## PdZrSrBaO$_6$ [F$\bar{4}$3m, No. 216]
LDA results
mean electronic relative permittivity: 6.454
long-wavelength refractive index (mean over directions): 2.541
birefringence (extraordinary less ordinary index): 0.000

## HgCu$_2$SiSe$_4$ [I$\bar{4}$2m, No. 121]
PBEsol+D3 results
highest zone-centre vibration of the computed cell: 418.3 cm⁻¹

## Pb$_2$Fe [P4$_2$/mnm, No. 136]
HSE06 results
remark: not the ground state
density of states within about 0.2 eV of the Fermi level: 0.453 states/eV per atom
spin polarisation near the Fermi level: -35.88 %
largest spin moment on one atom: 3.274 μB

## H$_5$NCl$_2$ [Imm2, No. 44]
HSE06+D3 results
longest distance from H to its first shell of neighbours: 1.338 Å

## WTa$_2$CN$_2$ [Pm, No. 6]
PET-OMAD-S (machine-learned potential) results
formation energy: -0.7 eV per atom

## InNaRbKF$_6$ [F$\bar{4}$3m, No. 216]
LDA+SOC results
mean electron effective mass: 0.55 electron masses

## AlGaCaSe$_4$ [Cmcm, No. 63]
PET-OMat-S (machine-learned potential) results
elastic Debye temperature: 224.2 K

## ZnHg$_5$S$_2$Te$_4$ [P3m1, No. 156], in the Cd$_5$ZnS$_2$Te$_4$ lattice
r²SCAN results
mean distance to the nearest neighbour: 2.635 Å
mean distance from the Hg site to its 4 nearest neighbours: 2.740 Å

## SnScBa [P4/nmm, No. 129]
HSE06 results
calculated band gap: 0.0 eV

## MnPdLaGe$_2$ [I$\bar{4}$m2, No. 119], +2% equibiaxial strain in (110), other strain components zero
PBEsol+DMFT results
largest lasting moment of a d shell in the paramagnet: 3.600 μB
largest instantaneous moment of a d shell: 3.738 μB

## SrCs$_2$F$_4$ [I4/mmm, No. 139], +0.5% isotropic strain within the (001) plane
PBEsol results
volume: 24 Å³ per atom

## RbAuH2 [R-3m]
PBEsol results
elastic Debye temperature: 87.74 K

## ErMn2Si2 [I4/mmm]
HSE06 results
remark: doubtful
volume: 18 Å³ per atom

## AlScN$_2$ [R$\bar{3}$m, No. 166], under 10 GPa pressure
r²SCAN results
lattice constant a: 3.000 Å
lattice constant c: 14.58 Å
density: 4.380 g/cm³
mean distance to the nearest neighbour: 2.088 Å
shortest distance from N to its first shell of neighbours: 2.057 Å
longest distance from N to its first shell of neighbours: 2.178 Å

## In$_2$B$_2$PSbAs$_2$ [Pm, No. 6]
PBEsol results
remark: doubtful: the k-mesh, or the interpolation on it, may be too coarse; without LO-TO splitting
highest zone-center phonon frequency: 630 cm⁻¹

## lutetium stannate [C2/m, No. 12]
r2SCAN+D3(BJ)-ATM results
lowest optical phonon at the zone centre (negative if imaginary): 55.96 cm⁻¹
mean electronic relative permittivity: 3.481
long-wavelength refractive index (mean over directions): 1.866

## PbSn$_4$ [I4/m, No. 87]
HSE06 results
formation energy: 0.1 eV per atom

## Sc$_2$HgSeTe$_3$ [P1, No. 1], in the HgAl$_2$SeTe$_3$ lattice
r²SCAN results
lowest optical phonon at the zone centre (negative if imaginary): 25.16 cm⁻¹

## KNaLi2Se2 [P4mm]
r²SCAN results
median energy of the optical transitions: 6.584 eV

## Zn$_3$Cd$_3$S$_2$Se$_4$ [P3m1, No. 156]
r²SCAN results
remark: without LO-TO splitting
highest zone-center phonon frequency: 303 cm⁻¹

## TaVPt6 [Cmmm]
PBEsol+SOC results
density of states within about 0.2 eV of the Fermi level: 0.662 states/eV per atom
largest spin moment on one atom: 0.741 μB
largest orbital moment on one atom, in size: 0.018 μB

## AuCaP [Amm2, No. 38]
HISS results
density of states within about 0.4 eV of the Fermi level: 0.156 states/eV per atom

## FePt$_2$Ir [Pmmm, No. 47]
PET-OMat-S (machine-learned potential) results
remark: not the ground state; without LO-TO splitting
highest zone-center phonon frequency: 201 cm⁻¹

## GaAl$_3$Mg$_2$O$_8$ [R$\bar{3}$m, No. 166]
PBEsol results
static dielectric constant: 9

## TiCoAl [I4mm], -0.5% uniaxial strain along [001]
HSE06 results
volume: 13 Å³ per atom

## Mo$_2$YLaN$_6$ [Pm, No. 6], uniaxial strain ∥ [001]: +2.4%
r²SCAN results
lattice constant a: 5.660 Å
lattice constant b: 3.742 Å
lattice constant c: 8.139 Å
density: 5.138 g/cm³
mean distance to the nearest neighbour: 1.964 Å
shortest distance from Y to its first shell of neighbours: 2.368 Å

## calcium fluoride [Fm$\bar{3}$m, No. 225], -2.25% [111] uniaxial strain, lateral dimensions fixed
evGW0@r2SCAN results
calculated band gap: 11.4 eV
measured: unstrained CaF2 (Fm-3m): band gap = 12.1 eV

## niobium diarsenide [P6$_4$22, No. 181]
HSE06 results
formation energy: -0.3 eV per atom

## TaAu$_3$Se$_2$Te$_2$ [Cmm2, No. 35]
GW (G₀W₀@r2SCAN) results
calculated smallest direct gap: 1.795 eV

## In$_6$Zr [Fm$\bar{3}$m, No. 225]
HSE06 results
calculated band gap: 0.0 eV

## 3R-silver indium oxide, uniaxial strain ∥ [1$\bar{1}$00]: +1.2%
PET-OMat-S (machine-learned potential) results
volume: 15 Å³ per atom
measured: unstrained AgInO2 (R-3m): volume = 14.63 Å³/atom (diffraction)

## CuPt-ordered AlGaAs$_2$, +0.75% isotropic strain within the (0001) plane
GW (G₀W₀@HSE06) results
calculated band gap: 1.9 eV